Computed values

IrIn2 [Fddd], -1.5% uniaxial strain along [100] by DFT-PBEsol -> volume per atom 20 Å³ per atom
güggenite (MgCu<sub>2</sub>O<sub>3</sub>), strained +4.5% in shear between [001] and [010] by PBEsol+DMFT -> theoretical VBM–CBM gap 2.5 eV; vs measured: unstrained MgCu2O3 (Pmmn): band gap = 1.0 eV